DFT results

NiPdSi (P-62m, No. 189)
functional: DFT (r2SCAN)
ΔE_f: -0.6 eV/atom

ThFeAl (I4_1md, No. 109)
functional: DFT (r2SCAN)
ΔE_f: 0.0 eV/atom

BaAlSnBi (I4/mmm, No. 139)
functional: DFT-PBE
volume per atom: 32 Å³ per atom

MgMn2O4 (magnesium manganite) (I4_1/amd, No. 141), gap: HSE06, wavelength: 589, thickness: 500
functional: r2SCAN+U with independent particles and HSE06's gap, where absorption reaches 1 per μm
remark: by direct transitions alone, 0.09 eV above the indirect gap
absorption onset (α = 1 μm⁻¹): 3.23 eV

Si (silicon) (I4/mcm, No. 140)
functional: DFT (r2SCAN)
ΔE_f: 0.2 eV/atom

BaPbV2O6 (Fm-3m)
functional: DFT-PBE
largest atom-resolved magnetic moment: 0.51 μB
magnetisation μ_0M: 0.00 T
absolute spin polarisation at the Fermi level: 0.0 %
energetic preference for ferromagnetism over the lowest-lying alternative ordering: -9 meV per magnetic atom

TiB (Pnma)
functional: DFT-PBE
crystallographic density D_x: 4.57 g cm⁻³
energy above the lowest-energy combination of other phases: -18 meV per atom
energy of cohesion: 6.61 eV/atom
D(E_F): 0.50 per eV per atom
experiment: density 4.56 g/cm³, cohesive energy 279 kcal/mol (298 K)

La2Co3Ge5 (Ibam, No. 72)
functional: DFT-PBE
ΔE_f: -0.6 eV/atom

rock-salt scandium nitride (Fm-3m, No. 225)
functional: DFT-PBE
volume per atom: 11 Å³ per atom
experiment: volume 10.94 Å³/atom (diffraction)

TmNi4B4 (P4_2/nmc, No. 137)
functional: DFT-PBE
crystallographic density D_x: 8.37 g cm⁻³
energy above the lowest-energy combination of other phases: 30 meV per atom
D(E_F): 0.67 per eV per atom

YMnFe (Imma, No. 74)
functional: DFT (r2SCAN)
largest atom-resolved magnetic moment: 3.65 μB
magnetisation μ_0M: 0.00 T
absolute spin polarisation at the Fermi level: 0.0 %
energetic preference for ferromagnetism over the lowest-lying alternative ordering: -52 meV per magnetic atom

La4Ag6O4Se5 (I4/mmm, No. 139)
functional: DFT (r2SCAN)
calculated minimum direct band gap: 0.71 eV

V2O5 (vanadium pentoxide) (Cm, No. 8), without spin polarization
functional: DFT (r2SCAN)
crystallographic density D_x: 3.04 g cm⁻³
energy of cohesion: 5.73 eV/atom
experiment: V2O5 (Pmmn): cohesive energy 5.68 eV per atom (atomization enthalpy at 298 K, from measured heats, thermochemical cycle); V2O5 (orthorhombic, Pmmn): density 3.36 g/cm³

Cs4V2O7 (C2/m, No. 12)
functional: hybrid DFT (HSE06)
calculated minimum direct band gap: 5.15 eV

MnOF (Pmn2_1, No. 31)
functional: r2SCAN+rVV10
net magnetic moment μ: 0.0 μB per atom

CaFe11O16 (Cm)
functional: r2SCAN+U
crystallographic density D_x: 4.79 g cm⁻³
energy above the lowest-energy combination of other phases: 43 meV per atom

CaBeF4 (calcium fluoroberyllate) (Cmcm, No. 63)
functional: DFT-PBE
net magnetic moment μ: 0.0 μB per atom

BaGe (barium monogermanide) (P2_12_12_1, No. 19)
functional: DFT-PBE
ΔE_f: -0.6 eV/atom

ScCrHfO5 (Cc, No. 9)
functional: DFT-PBE
largest atom-resolved magnetic moment: 2.25 μB
magnetisation μ_0M: 0.00 T
energetic preference for ferromagnetism over the lowest-lying alternative ordering: -8.8 meV per magnetic atom

TlLaSe2 (Pmmn)
functional: HSEsol
calculated VBM–CBM gap: 1.5 eV

NaTiF5 (I2_12_12_1, No. 24)
functional: DFT (r2SCAN)
net magnetic moment μ: 0.0 μB per atom

Mo3O3Cl11 (P1, No. 1)
functional: r2SCAN+U+rVV10
remark: the magnetic order is undecided
largest atom-resolved magnetic moment: 0.39 μB
magnetisation μ_0M: 0.03 T
energetic preference for ferromagnetism over the lowest-lying alternative ordering: 0.0 meV per magnetic atom

VClF (I4_1md, No. 109)
functional: r2SCAN+U
volume per atom: 19 Å³ per atom

RbPd2Br5 (C2/c, No. 15)
functional: r2SCAN+rVV10
ΔE_f: -0.7 eV/atom